First-principles data

CsLiSnBr5Cl (No. 1) was studied in PBEsol, where its volume equals 35.8 A^3/atom.

Within HSE06, CrB-type YSi (Cmcm) (-3% uniaxial strain along [010]) is found to have a volume of 21.1 A^3/atom.

Within PET-OMAD-S (machine-learned potential), CuGe2P3 (No. 44) is found to have a volume of 19.0 A^3/atom.

ordered SnSe0.5Te0.5 (No. 25) was studied in rMS-RPBEl, where its volume equals 30.3 A^3/atom.

Within PBEsol, CsVOBr2Cl2 (No. 5) is found to have a volume of 29.3 A^3/atom.

Within r2SCAN, CdZr2Al (No. 123) is found to have a volume of 20.2 A^3/atom.

Within HSE06+D3, ordered In1.5Al0.5S3 (No. 8) (at 2 GPa) is found to have a volume of 21.5 A^3/atom.

Within HISS, CdMg2STe2 (C222) is found to have a volume of 26.8 A^3/atom.

KInMo2O8 (No. 164) was studied in SevenNet-0 (machine-learned potential), where its volume equals 19.2 A^3/atom. When KInMo2O8 (Pnma) is measured, the volume is 15.81 Å³/atom (diffraction).

Zr3SSe5 (No. 156) (+2% biaxial strain in the (0001) plane) was studied in LDA, where its volume equals 23.9 A^3/atom.

InGa3AsN3 (No. 6) was studied in HSE06, where its volume equals 14.8 A^3/atom.

wolframite-type InVO4 (No. 13) (-1.5% biaxial strain in the (001) plane) was studied in MACE-MPA-0 (machine-learned potential), where its volume equals 11.3 A^3/atom. In experiments on unstrained InVO4 (Cmcm), the volume is 13.53 Å³/atom (diffraction).

VNb3 (P4/mmm) was studied in MACE-MPA-0 (machine-learned potential), where its volume equals 17.1 A^3/atom.

RaPbSO6 (No. 149) was studied in HISS+SOC, where its volume equals 14.7 A^3/atom.

Rb2K2Sr3CaSb4 (Fmm2) was studied in PBEsol, where its volume equals 42.5 A^3/atom.

Within r2SCAN, Cd3Zn3S2Se4 (P3m1) is found to have a volume of 24.6 A^3/atom.

Within r2SCAN+SOC, Au5Sn2 (No. 123) is found to have a volume of 20.2 A^3/atom.

fluorite-type NiSi2 (-1.5% biaxial strain in the (110) plane) was studied in CHGNet 0.3.0 (machine-learned potential), where its volume equals 13.0 A^3/atom. In the lab, unstrained NiSi2 (Fm-3m) shows a volume of 13.17 Å³/atom (diffraction).

ordered NbAs0.25P0.75 (No. 5) (+1.5% biaxial strain in the (001) plane) was studied in PET-OMat-S (machine-learned potential), where its volume equals 17.0 A^3/atom.

FePtSi2 (P4/mmm) was studied in r2SCAN, where its volume equals 12.6 A^3/atom.

Within r2SCAN, TaNbV3 (Cm) is found to have a volume of 15.3 A^3/atom.

Y2Cu3Zn (No. 166) was studied in r2SCAN+SOC, where its volume equals 17.3 A^3/atom.

Within PBEsol, LuScTi4Co6 (No. 139) is found to have a volume of 13.6 A^3/atom.

Ta2Nb3Ge (No. 166) was studied in r2SCAN+SOC, where its volume equals 17.8 A^3/atom.

SrLa2SnO6 (R-3) (-4.5% uniaxial strain along [11-20]) was studied in PBEsol, where its volume equals 15.2 A^3/atom.

Within r2SCAN, Cs2HgClBr3 (No. 71) (-0.5% biaxial strain in the (100) plane) is found to have a volume of 38.6 A^3/atom.

Ru2Pt (No. 71) was studied in r2SCAN+D3(BJ)-ATM, where its volume equals 14.0 A^3/atom.

Within B1WC, RbCeS2 (No. 166) (+2.4% uniaxial strain along [1-100]) is found to have a volume of 29.3 A^3/atom. In the lab, unstrained RbCeS2 (R-3m) shows a volume of 29.77 Å³/atom (293 K, diffraction).

Within HSE06, Ti3B4 (No. 71) is found to have a volume of 9.5 A^3/atom.

Within r2SCAN, Al5N3As2 (No. 160) (remark: doubtful: this method may have relaxed the cell to another structure than the given one) is found to have a volume of 14.7 A^3/atom.

Within PBEsol, RbIF2 (C2/m) is found to have a volume of 28.6 A^3/atom.

Within BEEF-vdW, SrPtWO6 (No. 149) is found to have a volume of 14.7 A^3/atom.